DFT results

compound & symmetry & system & functional & remark & result & expt. \\
\hline
trigonal Li2MnF6 & P-3m1 & +2% (0001) biaxial strain, out-of-plane dimension fixed & PBEsol & - & net magnetic moment 0.33 μB/atom & - \\
tetragonal NaAlTe2 & I4/mcm & (001) in-plane biaxial strain of -0.5% & PBEsol & doubtful & hole mass (harmonic mean over directions) 0.464 m_e & - \\
monoclinic GeSi2N4 & Pm & +3% (001) biaxial strain, out-of-plane dimension fixed & HSE06@PBE & - & calculated smallest direct gap 4.457 eV & - \\
K2NaCl3 & P-3m1 & P3m1 order with 17% unlike pairs & PBE+D3 & doubtful: it includes the strain energy of another functional's geometry & formation energy -2.20 eV/atom & - \\
RhRu4 & R-3m & - & PET-OMat-S (machine-learned potential) & - & formation energy 0.08 eV/atom & - \\
monoclinic TaNb2AsO10 & Pm & - & revTPSS & - & volume 16.4 Å³/atom & - \\
tetragonal Ti2MnRh & P4/mmm & - & PBE & - & mean Fermi velocity 3.346 10⁵ m/s & - \\
B2 AgSc & Pm-3m & - & PBEsol & - & elastic constant C44 51.55 GPa; Poisson's ratio (Hill average) 0.341; longitudinal speed of sound in a polycrystal 4.617 km/s; transverse speed of sound in a polycrystal 2.268 km/s; elastic Debye temperature 282.9 K & - \\
orthorhombic ordered Hf0.5Ti0.5Si2 & F222 & - & RPBE & - & formation energy -0.48 eV/atom & - \\
trigonal TiVS2Te2 & P3m1 & - & PBE+D3(BJ) & - & density 5.517 g/cm³; mean distance to the nearest neighbour 2.491 Å; lattice constant a 3.414 Å; lattice constant c 12.47 Å; mean distance from the Ti site to its 6 nearest neighbours 2.588 Å & - \\
triclinic ordered Ta0.5Nb0.5P & P1 & - & r²SCAN & - & formation energy -1.06 eV/atom & - \\
ZrTiO4 & P21/m & at 3 GPa & PBEsol & doubtful: the cell's symmetry or starting geometry may have kept it from a lower structure & hole mass (harmonic mean over directions) 2.548 m_e & - \\
NaPb & P4/mmm & - & PBE+D3 & without LO-TO splitting & highest zone-center phonon frequency 164 cm-1 & - \\
TaB2 & P63/mmc & - & PBE & doubtful & density of states within about 0.4 eV of the Fermi level 0.095 states/eV per atom & - \\
hexagonal WSiC2 & P6_3mc & uniaxial [11-20] strain of +3% & PBE & - & lattice constant a 3.114 Å; lattice constant c 11.20 Å; density 8.181 g/cm³; mean distance to the nearest neighbour 1.944 Å; shortest distance from W to its first shell of neighbours 2.041 Å; longest distance from W to its first shell of neighbours 2.132 Å & - \\
monoclinic SiO2 & C2 & uniaxial [010] strain of -2% & non-SCC DFTB (tight binding) & - & energy relative to the unstrained cell 1.540 meV/atom; uniaxial stress, positive in tension -1.494 GPa & - \\
orthorhombic InGaAlSb3 & Imm2 & - & vdW-DF-cx & - & lowest optical phonon at the zone centre (negative if imaginary) 37.40 cm⁻¹ & - \\
trigonal In2CO & P3m1 & - & SevenNet-l3i5 (machine-learned potential) & - & lowest optical phonon at the zone centre (negative if imaginary) 83.77 cm⁻¹ & - \\
monoclinic Pd3PtGe2V2 & Pm & - & PBEsol & - & density of states at the Fermi level 0.751 states/eV per atom; spin polarisation near the Fermi level 52.74 %; largest spin moment on one atom 1.184 μB & - \\
rock salt TiC & - & - & PBE & - & bulk modulus 252 GPa & bulk modulus 254 GPa \\
cubic Pt & Fm-3m & - & PBEsol & - & volume 15.0 Å³/atom & volume 15.09 Å³/atom (diffraction) \\
hexagonal InBN2 & P-6m2 & - & LDA & - & volume 11.4 Å³/atom & - \\
tetragonal Mg2GePBr3 & P4/mmm & constrained to the Mg2SnPBr3 lattice & LDA & - & mean distance to the nearest neighbour 2.750 Å; mean distance from the Ge site to its 6 nearest neighbours 2.769 Å & - \\
orthorhombic CuZnO2 & Pmc2_1 & - & AM05 & - & net magnetic moment 0.23 μB/atom & - \\
monoclinic Ni2Cu3 & C2/m & (100) in-plane biaxial strain of -0.75% & PBE & - & volume 11.3 Å³/atom & - \\
MoTaS4 & - & 2D form, constrained to the MoReS4 lattice & PBE & - & mean distance to the nearest neighbour 2.417 Å; height between the outermost atoms 3.192 Å; mean distance from the Ta site to its 6 nearest neighbours 2.440 Å & - \\
trigonal YScGaN3 & P3m1 & constrained to the YScInN3 lattice & HSE03 & - & calculated band gap 1.76 eV & - \\
monoclinic LaTiTaNbO8 & P2 & - & r²SCAN & - & density 6.411 g/cm³; mean distance to the nearest neighbour 1.962 Å; lattice constant a 5.064 Å; lattice constant b 5.739 Å; lattice constant c 5.251 Å; β of the conventional cell 92.22 ° & - \\
CoNiGe4 & P4/nmm & on the lattice of CoNiSi4 & r²SCAN & - & density of states within about 0.4 eV of the Fermi level 0.229 states/eV per atom & - \\
orthorhombic MnNi & Amm2 & uniaxial [010] strain of +2% & PBEsol & - & lattice constant a 4.001 Å; lattice constant b 2.558 Å; lattice constant c 4.237 Å; density 8.704 g/cm³; mean distance to the nearest neighbour 2.465 Å; shortest distance from Mn to its first shell of neighbours 2.465 Å & - \\
trigonal Ag2CdSn & P3m1 & - & MACE-MPA-0 (machine-learned potential) & without LO-TO splitting & highest zone-center phonon frequency 133 cm-1 & - \\
tetragonal Zn4GeSiO8 & I-4 & - & PBE & - & mean electron effective mass 0.30 m_e & - \\